Calculated properties

Task: estimate the PBEsol+U result for AgCuAlInSe4 (space group I-4).
Answer: calculated energy band gap 0.18 eV

Q: What does GGA-PBEsol give for CuSnSb2 (space group I-42d)?
A: The mean atomic volume is 29.0 Å³/atom.

Task: estimate the SevenNet-0 (machine-learned potential) result for Cs2USe4 (space group I4/mmm).
Answer: heat of formation -1.20 eV per atom

Task: estimate the r²SCAN result for Pd2AgCu2In (space group P-6m2) (P = 16 GPa).
Answer: density of states within about 0.2 eV of the Fermi energy 0.328 states/eV per atom

Q: What does r²SCAN give for Ta8NbV5 (space group Pm) (-1% uniaxial strain parallel to [100])?
A: The unit-cell parameter a is 6.885 Å, the b is 4.567 Å, the cell length c is 7.887 Å, the theoretical density is 12.98 g cm⁻³, the mean nearest-neighbour (NN) spacing is 2.669 Å and the smallest first-neighbour distance of niobium is 2.686 Å.

Experiment gives unstrained ZnO (wurtzite, P63mc) a band gap of 3.2 eV.
Task: estimate the HSE result for zinc monoxide (ZnO) (space group P3m1) (+2.4% uniaxial strain parallel to [11-20]).
Answer: calculated energy band gap 2.37 eV

Task: estimate the vdW-DF-C09 result for LaIBr (space group P21/m).
Answer: heat of formation -1.93 eV per atom

Task: estimate the HSE06@PBE result for InGa7Se7S (space group P3m1) (P = 6 GPa).
Answer: calculated direct band gap 1.815 eV

Q: What does LDA give for urea (CH4N2O) (space group P-421m) (at 6 GPa)?
A: The lowest Γ-point phonon frequency excluding acoustic modes (imaginary reported as negative) is -43.56 1/cm.

Task: estimate the r²SCAN+rVV10 result for Na2Sc2As2O (space group I4/mmm).
Answer: mean atomic volume 19.7 Å³/atom

Q: What does r²SCAN+rVV10 give for PdTa2Te5Se (space group Cm)?
A: The average distance from the Pd site to its 4 nearest neighbors is 2.629 Å.

Q: What does TM give for Nb2Rh (space group Fmmm)?
A: The calculated energy band gap is 0.00 eV.

As measured, unstrained ZrS3 (P21/m) has a hole mass of 0.49 m_e (along a, nano-ARPES).
Q: What does r²SCAN+D3(BJ) give for ZrS3 (space group P21/m) (+2.25% shear strain between [001] and [010])?
A: The mh* (harmonic average over directions) is 0.723 m_0, the strain energy is 0.679 meV/atom and the shear stress τ is 0.460 GPa.

Task: estimate the r²SCAN result for CuHgAlTe3 (space group Cm).
Answer: transverse acoustic velocity vT in polycrystalline form 1.852 km s⁻¹ and Debye temperature from elastic wave velocities 198.8 K

Q: What does HSE06+D3 give for C16H12N8Te2 (space group P-1)?
A: The theoretical density is 2.171 g cm⁻³, the mean nearest-neighbour (NN) spacing is 1.204 Å, the unit-cell parameter a is 5.819 Å, the b is 7.934 Å, the cell length c is 9.961 Å and the average distance from the Te site to its 2 nearest neighbors is 2.075 Å.

Task: estimate the PET-OMat-S (machine-learned potential) result for CoPd3Ge2Si2 (space group P4mm).
Answer: isotropic shear modulus μ (Hill approximation) 44.77 GPa, E_Hill 121.5 GPa, elastic stiffness c11 159.9 GPa, elastic stiffness c12 139.9 GPa, elastic stiffness c13 119.0 GPa and elastic stiffness c33 202.0 GPa